{"compound": "wurtzite BP", "space_group": "P63mc", "method": "DFT-LDA", "calculated energy gap [eV]": 0.95, "expt.": "BP (F-43m): band gap 2.0 eV (300 K)"}